At the G₀W₀@r²SCAN level, CsGeI3 in R3m (structure from r2SCAN with the rVV10 vdW correction) shows a theoretical bandgap of 1.43 eV. Experimentally, it has a band gap of 1.63 eV.

According to HSE06+D3, CrPbO4 in P21/c (remark: D3 may have made this false) has a theoretical smallest direct band-gap energy Eg,dir of 3.01 eV. Measurements on it find a band gap of 2.3 eV (monazite, monoclinic P21/n, optical absorption).

According to B3LYP, γ-Ge3N4 in Fd-3m has a bulk modulus B of 231 GPa. Experimentally, Ge3N4 (Fd-3m) has a bulk modulus of 322 GPa (laser ultrasonics).

According to PBE0, lorandite (TlAsS2) has an average volume per atom of 28.3 Å³ per atom. Experimentally, it has a volume of 25.65 Å³/atom (diffraction).

At the HSEsol level, uvarovite (Cr2Ca3Si3O12) shows a bulk modulus B of 169 GPa. Experiment gives it a bulk modulus of 165.2 GPa (uvarovite).

At the optB88-vdW level, calcite-type VBO3 in R-3c shows a total magnetic moment per atom of 0.40 μ_B/atom. As measured, it has a saturation moment per atom of 0.362 μB (single crystal, static magnetisation).

According to r²SCANh, K3B6O10Br in R3m has an average volume per atom of 13.0 Å³ per atom. Experiment gives it a volume of 13.08 Å³/atom (293 K, diffraction).

According to MS2, AlTa2C MAX phase has a bulk modulus B of 208 GPa. As measured, AlTa2C (P63/mmc) has a bulk modulus of 251 GPa (by compression in a diamond-anvil cell).

According to vdW-DF-cx, bismuthinite (Bi2S3) in Pnma has a theoretical bandgap of 1.17 eV. In the lab, it shows a band gap of 1.3 eV (direct).

According to r²SCAN0, K2Te in Fm-3m (structure from r2SCAN with the rVV10 vdW correction) has a theoretical smallest direct band-gap energy Eg,dir of 3.90 eV.

According to revPBE, huntite-type GdFe3B4O12 has a unit-cell parameter a of 9.693 Å and a cell parameter along the c axis of 7.782 Å. In the lab, it shows a = 9.52, c = 7.544 Å (trigonal huntite type, single crystal, 293 K, hexagonal setting, single-crystal X-ray diffraction).

At the HSE06+D3 level, rock-salt RbF in Fm-3m (remark: without LO-TO splitting) shows an ω_max(Γ) of 165 cm⁻¹. Measurements on it find a highest zone-centre phonon of 156 cm⁻¹ (far-infrared reflection).

At the r²SCAN+D4 level, monazite-type CePO4 shows a total magnetic moment per atom of 0.17 μ_B/atom.

According to LDA, GdRh in Pm-3m has a compressional wave velocity vp of 3.83 km s⁻¹, a transverse sound velocity of 1.58 km s⁻¹ and a Debye temperature of 199 K. As measured, it has a Debye temperature of 198 K (CsCl type, polycrystal, calorimetric, heat pulse calorimetry).

According to optB86b-vdW, B2 ZnTm has a formation energy from the elements of -0.37 eV atom⁻¹.

At the OFR2 level, CoS2 in Pa-3 shows a unit-cell parameter a of 5.480 Å. Experiment gives CoS2 (Pa-3) a = 5.535 Å.

According to vdW-DF-cx, Eu2O6S in C2/c has a μ_spin(Eu) of 6.03 Bohr magnetons and a μ_spin(O) of 0.25 Bohr magnetons.

At the revPBE+D3 level, pyrite FeS2 shows a formation energy from the elements of -0.76 eV atom⁻¹. In the lab, it shows a formation enthalpy of -178.2 kJ/mol.

According to revPBE+D3, cubic Rb2S has a formation energy from the elements of -1.09 eV atom⁻¹. As measured, Rb2S (Fm-3m) has a formation enthalpy of -83.2 kcal/mol (298 K).

At the HSE06 level, delta-NbN shows a formation energy from the elements of -1.03 eV atom⁻¹. Experimentally, NbN (phase not stated) has a formation enthalpy of -56.2 kcal/mol, or -1.22 eV/atom (298 K).

According to optB88-vdW, SbF3 in Ama2 has a unit-cell parameter a of 7.209 Å, a b of 7.363 Å and a cell parameter along the c axis of 4.817 Å. Experimentally, it has a = 7.26, b = 7.46, c = 4.95 Å (single crystal, single-crystal diffraction, on the paper's own axes).

At the PBEsol level, NaCl-type YbTe shows a unit-cell parameter a of 6.159 Å. In experiments on it, a = 6.353 Å (NaCl type).

According to PBE+D3, fluorite-type In2Au has a bulk modulus B of 62 GPa.

At the r²SCAN+rVV10 level, cubic Mg2Ge shows a binding energy per atom relative to free atoms of 2.91 eV atom⁻¹.

According to HSE06 with spin-orbit coupling, PbLi2GeS4 in I-42m (r2SCAN-optimized structure) has a theoretical smallest direct band-gap energy Eg,dir of 2.19 eV.

At the revPBE level, rock-salt NaF shows a compressional wave velocity vp of 5.35 km s⁻¹, a transverse sound velocity of 3.20 km s⁻¹ and a Debye temperature of 439 K. In experiments on it, the longitudinal speed of sound is 5.66 km/s (cubic, single crystal, 298 K), the transverse speed of sound is 3.33 km/s (cubic, single crystal, 298 K) and the Debye temperature is 492 K (cubic, single crystal).

At the PBE0 level, MoCeO4Cl in Pc shows an average volume per atom of 15.9 Å³ per atom. Experimentally, it has a volume of 15.71 Å³/atom (297 K, diffraction).

According to PET-MAD, Reuss's bound at 300 K, on a structure that the potential relaxed and DFT didn't, rock-salt CaO in Fm-3m has a bulk modulus B of 102 GPa. Experimentally, it has a bulk modulus of 114 GPa.

At the r²SCAN+rVV10 level, FeLa4Sb2Se10 in Pbcm shows a unit-cell parameter a of 15.621 Å, a b of 7.931 Å and a cell parameter along the c axis of 13.853 Å. Experimentally, it has a = 15.596, b = 7.869, c = 13.96 Å (293 K, diffraction, on the paper's own axes).

According to PBEsol, hexagonal close-packed Lu has a modulus of elasticity in shear (isotropic) of 35.7 GPa, an E (polycrystalline average) of 86.7 GPa, an effective isotropic Poisson ratio of 0.214, an elastic stiffness coefficient c11 of 99.6 GPa, an elastic stiffness coefficient c12 of 29.5 GPa and an elastic stiffness coefficient c13 of 23.6 GPa. When it is measured, the shear modulus is 27.1 GPa (hcp, 300 K), the Young's modulus is 68.6 GPa (hcp, 298 K), the Poisson's ratio is 0.261 (298 K), the C11 is 86.23 GPa (hcp, single crystal, 300 K), the C12 is 32 GPa (single crystal, ultrasonic) and the C13 is 28 GPa (single crystal).

According to optB86b-vdW, chalcopyrite AlAgTe2 has a unit-cell parameter a of 6.359 Å and a cell parameter along the c axis of 12.130 Å. In experiments on it, a = 6.29, c = 11.83 Å (chalcopyrite).

According to PBEsol-1/2, CdTl4I6 in P4/mnc (structure from r2SCAN with the rVV10 vdW correction) has a theoretical smallest direct band-gap energy Eg,dir of 3.22 eV. When it is measured, the band gap is 2.8 eV.